DFT results

[MACE-MPA-0 (machine-learned potential)] HfZrNi2Sn2 [R3m], +4.5% biaxial strain in the (11-20) plane, other dimensions held: E_strained − E_unstrained = 67.05 meV/atom, mean in-plane stress (negative in compression) = 11.11 GPa
[PBE+D3(BJ)] ordered TaMoS3.5Se0.5 [P3m1]: unit-cell parameter a = 3.243 Å, unit-cell parameter c = 24.19 Å, crystal density = 6.460 g cm⁻³, average nearest-neighbor distance = 2.444 Å, d_min(Se–first shell) = 2.529 Å, longest Se bond length in the first coordination shell = 2.529 Å
[hybrid DFT (HSE06)] pre-perovskite PbTiO3 [I4/m]: computed direct gap Eg,dir = 3.676 eV
[DFT (PBEsol)] rhombohedral bismuth [R-3m] (remark: doubtful: the k-mesh, or the interpolation on it, may be too coarse): average DOS within approximately ±0.4 eV of the Fermi level = 0.211 states/eV per atom
[DFT (r2SCAN)] ordered Hf0.75Ti0.25N [R-3m]: average volume per atom = 11 Å3/atom
[revPBE+D3(BJ)] gold(I) iodide, 2D form (remark: doubtful: it relaxed to a cell whose proportions differ from the given one's by over 8%): VBM depth below vacuum = 4.6 eV
[GW (G0W0@PBE)] anatase-type tin dioxide: computed bandgap energy = 3.1 eV; vs measured: SnO2 (phase not stated): band gap 3.5 eV (approximate value, undoped n-type)
[DFT (PBEsol)] CrRb3Br6 [I4/mmm], at 2 GPa: net magnetic moment μ = 0.3 μ_B/atom
[PET-OMat-S (machine-learned potential)] ZnNiV [Imm2]: formation energy per atom = -0.1 eV per atom
[PBE+U] VMnY2O6 [P21/c]: highest spin moment of any atom = 3.920 Bohr magnetons
[DFT (PBEsol)] γ-TaNO, +0.8% uniaxial strain along [100]: E_strained − E_unstrained = 0.628 meV/atom, stress along the uniaxial loading direction (positive for tension) = 2.017 GPa
[DFT (PBEsol)] Cu2MnGaTe4 [I-4], +1.6% biaxial strain in the (001) plane, other dimensions held: average nearest-neighbor distance = 2.583 Å, d_min(Ga–first shell) = 2.665 Å, longest Ga bond length in the first coordination shell = 2.665 Å
[DFT (PBE)] A15 V3Si [Pm-3n], -3% biaxial strain in the (111) plane: unit-cell parameter a = 4.667 Å, crystal density = 5.926 g cm⁻³, average nearest-neighbor distance = 2.400 Å, d_min(V–first shell) = 2.335 Å, longest V bond length in the first coordination shell = 2.979 Å, ε⊥ (normal to the (111) plane) = 3.030 %; vs measured: unstrained V3Si (A15, Pm-3n): a = 4.72 Å; unstrained V3Si (cubic, Pm-3n): density 5.74 g/cm³ (theoretical density)
[DFT (PBE)] ordered Cd0.5Zn0.5S [R3m] (remark: without LO-TO splitting): highest-frequency Γ mode without LO–TO splitting = 308 cm^-1
[DFT (PBE)] In3Al2As5 [Cm], +3% biaxial strain in the (100) plane: longest As bond length in the first coordination shell = 2.743 Å, ε⊥ (normal to the (100) plane) = -1.897 %
[PET-OMat-S (machine-learned potential)] ScSrB4C4 [P4/m], -1% uniaxial strain along [110]: E_strained − E_unstrained = 1.474 meV/atom, stress along the uniaxial loading direction (positive for tension) = -4.453 GPa
[DFT (LDA)] GaP [P63/mmc]: lowest zone-center optical phonon frequency (negative if imaginary) = -131.7 cm^-1
[PET-OMAD-S+D3(BJ) (machine-learned potential)] ordered W0.5Mo0.5S1.75Te0.25 [P3m1] (remark: without LO-TO splitting): highest-frequency Γ mode without LO–TO splitting = 459 cm^-1
[revPBE] InGaNAs [R3m]: formation energy per atom = 0.3 eV per atom
[DFT (PBE)] ScGe2SbTe5 [P3m1], +1.5% biaxial strain in the (0001) plane: CBM effective mass = 0.25 mₑ
[DFT (PBE)] HfS2O6 [Pa-3]: crystal density = 3.750 g cm⁻³, average nearest-neighbor distance = 1.612 Å, unit-cell parameter a = 8.433 Å, average nearest-neighbor distance at the 6-coordinate Hf site = 2.081 Å
[DFT (PBEsol)] VWRu2O8 [Cmmm]: computed bandgap energy = 0.0 eV
[DFT (PBE)] MnNb2C2 [P4/mbm]: net magnetic moment μ = 0.3 μ_B/atom
[DFT (PBEsol)] SrTiO3 [Amm2], +1% biaxial strain in the (010) plane: average volume per atom = 12 Å3/atom; vs measured: unstrained SrTiO3 (Pm-3m): volume 11.91 Å³/atom (diffraction)